DFT results

Within r2SCAN meta-GGA, Ta14NbRh in Cmmm is found to have a density of states at the Fermi level with spin-orbit coupling of 1.04 per eV per atom and a spin-orbit-corrected cohesive energy E_coh of 7.39 eV atom⁻¹.
Within r2SCAN meta-GGA, Cs2RuF6 in I4/mmm is found to have a hull distance of 0.0 meV/atom, a cohesive energy per atom of 4.05 eV atom⁻¹ and a D_calc of 4.33 g/cm^3.
Within r²SCAN+rVV10, C11H21AuCl4N2 in Cmc21 is found to have a H–C nearest-neighbor distance of 1.07 Å, a N–C nearest-neighbor distance of 1.33 Å and an Au–Cl nearest-neighbor distance of 2.30 Å.
UB4 in P4/mbm was studied in r2SCAN meta-GGA, where its U spin moment magnitude (with SOC) equals 1.59 μB.
Within r²SCAN+rVV10, Sm3Au3Bi4 in I-43d is found to have an energy separation between the two highest valence bands of 0.00 eV.
RbSe2IO8 in C2/m was studied in r²SCAN shifted to the HSE06 gap, where its direct-transition absorption onset at α = 1 × 10⁴ cm⁻¹ equals 3.78 eV, its calculated E_onset − Eg equals 0.20 eV, its direct-transition absorption onset at α = 10 × 10⁴ cm⁻¹ equals 4.39 eV, its direct absorption coefficient at 589 nm equals 0.00 per μm and its ideal solar cell efficiency for a 0.5 μm thick absorber with direct absorption only equals 0.3 %.
FeNiPt2 in Pmmm was studied in HSE06 hybrid DFT, where its calculated VBM–CBM gap equals 0.0 eV.
Ca3Ag(CO3)4 in C2 was studied in r2SCAN meta-GGA, where its silver 4d occupation number per atom equals 9.7, its occupied Ag 4d band center relative to the Fermi level equals -1.98 eV, its carbon 2p occupation number per atom equals 1.4, its occupied C 2p band center relative to the Fermi level equals -6.21 eV, its oxygen 2p occupation number per atom equals 4.8 and its occupied O 2p band center relative to the Fermi level equals -3.41 eV.
Within r2SCAN meta-GGA, Nb2V4W3 in P-3m1 is found to have a width of the hyperbolic frequency range of 0.00 eV and a mean imaginary dielectric constant ε₂ due to interband transitions at wavelengths of 800 to 2500 nm of 25.
Within r2SCAN meta-GGA, LiSr2ReN4 in P21/m is found to have a bulk modulus of 83 GPa.
IrPSeS3 in C2/m was studied in r²SCAN+rVV10, where its hydrostatic pressure coefficient of the energy gap equals -52.5 meV/GPa, its calculated volumetric deformation potential of the energy gap equals 1.48 eV, its calculated volume deformation potential of the minimum direct band gap equals 1.20 eV and its bulk modulus equals 28.1 GPa.
Within r2SCAN meta-GGA, L21 Ru2MnSi is found to have an ε″ (interband, 3 eV) of 22 and an ε″ (interband, 5 eV) of 9.8.
Within r²SCAN + spin-orbit coupling, C11H14N2O5 in P21 is found to have a r²SCAN bandgap including SOC of 3.87 eV.
Mg14FeBi in P-6m2 was studied in r2SCAN meta-GGA, where its calculated Eg^SOC equals 0.00 eV.
Within r²SCAN+U, ZnFeSn2O6 in P1 is found to have an elastic stiffness C44 of 31.8 GPa, an elastic stiffness C55 of 35.4 GPa, an elastic stiffness C66 of 78.8 GPa, an elastic stiffness C14 of -2.5 GPa, an elastic stiffness C15 of -4.6 GPa and an elastic stiffness C16 of 2.2 GPa.
Within r2SCAN meta-GGA, lead uranate in Pbcm is found to have a Bader volume averaged over Pb sites of 21.2 Å^3, a Bader volume averaged over U sites of 14.4 Å^3 and a Bader volume averaged over O sites of 14.1 Å^3.
C7H12NO5P in P-1 was studied in r²SCAN+rVV10, where its conduction-band effective mass equals 4.10 m0.
Within r2SCAN meta-GGA, Gd6H2C3O in C2/m is found to have an average partial charge on gadolinium by Bader partitioning of 1.57 e, an average partial charge on hydrogen by Bader partitioning of -0.79 e, an average partial charge on carbon by Bader partitioning of -2.12 e and an average partial charge on oxygen by Bader partitioning of -1.48 e.
Within r2SCAN meta-GGA, potassium plumbate in Pnma is found to have a potassium 3p occupation number per atom of 6.0, a barycentre of the filled part of the K 3p band referenced to the valence band edge Ev of -11.83 eV, a lead 6s occupation number per atom of 1.0, a barycentre of the filled part of the Pb 6s band referenced to the valence band edge Ev of -6.24 eV, a lead 6p occupation number per atom of 1.0 and a barycentre of the filled part of the Pb 6p band referenced to the valence band edge Ev of -2.37 eV.
Within r2SCAN meta-GGA, Sc3PtGa2 in P4/mmm is found to have an average partial charge on scandium by Bader partitioning of 1.50 e, an average partial charge on platinum by Bader partitioning of -1.90 e and an average partial charge on gallium by Bader partitioning of -1.30 e.
KTl2CrBr6 in R-3 was studied in r²SCAN+U+rVV10, where its conduction-band density-of-states effective mass equals 2.4 m0, its effective DOS Nc (T = 300 K) equals 9.6e+19 cm⁻³, its energy separation to the next conduction band of the same spin equals 0.12 eV, its energy offset to the CBM of the other spin channel equals 1.49 eV, its effective hole mass equals 1.6 m0 and its hole DOS effective mass equals 0.98 m0.
Within r²SCAN+U, Rb2AgPu3O12 in R-3m is found to have a hull distance of 101 meV/atom and a D_calc of 6.41 g/cm^3.
Ba2Au3Sn6 in P-62m was studied in r2SCAN meta-GGA, where its width of the hyperbolic frequency range equals 0.00 eV and its mean imaginary dielectric constant ε₂ due to interband transitions at wavelengths of 800 to 2500 nm equals 37.
Y3IrAu2Zn3 in P-62m was studied in r2SCAN meta-GGA, where its resistivity × MFP, worst axis equals 19.9 ×10⁻¹⁶ Ω m².
Within r2SCAN meta-GGA, Ca2Zn5Si3 in P4mm is found to have a zinc 3d occupation number per atom of 10, an occupied Zn 3d band center relative to the Fermi level of -7.78 eV, a silicon 3p occupation number per atom of 4.0 and an occupied Si 3p band center relative to the Fermi level of -3.30 eV.
Rh2CuZn6 in C2/m was studied in r2SCAN meta-GGA, where its Bader volume averaged over Rh sites equals 17.0 Å^3, its Bader volume averaged over Cu sites equals 11.8 Å^3 and its Bader volume averaged over Zn sites equals 12.5 Å^3.
Y6PdAu5 in Cmmm was studied in r2SCAN meta-GGA, where its colour parameter L* equals 68, its redness (a*) equals 10, its b* equals 15 and its chroma (C*ab) equals 17.
Within r2SCAN meta-GGA, Mg2In6Sn in P-1 is found to have an elastic stiffness C45 of 3.0 GPa, an elastic stiffness C46 of 1.0 GPa and an elastic stiffness C56 of -0.9 GPa.
Within r2SCAN meta-GGA, double perovskite Sr2CuOsO6 is found to have a TC of 163 K, a magnetic ordering temperature in the mean-field approximation of 208 K, a Curie-Weiss temperature θCW of 78 K and a bandwidth of the spin-wave dispersion of 159 meV. Measurements on it find a Curie-Weiss temperature of -40 K (from a Curie–Weiss fit).
SrY2Te4 in Cmcm was studied in r²SCAN+rVV10, where its elastic stiffness C44 equals 15.1 GPa, its elastic stiffness C55 equals 20.6 GPa and its elastic stiffness C66 equals 34.2 GPa.
Within r2SCAN meta-GGA, KBe4SbO7 in P63mc is found to have a Bader volume averaged over K sites of 14.2 Å^3, a Bader volume averaged over Be sites of 1.4 Å^3, a Bader volume averaged over Sb sites of 8.7 Å^3 and a Bader volume averaged over O sites of 12.5 Å^3.
UNpO4 in R-3m was studied in r²SCAN+U, where its neptunium 5f occupation number per atom equals 3.7, its barycentre of the filled part of the Np 5f band referenced to the valence band edge Ev equals -1.76 eV, its oxygen 2p occupation number per atom equals 4.7 and its barycentre of the filled part of the O 2p band referenced to the valence band edge Ev equals -4.15 eV.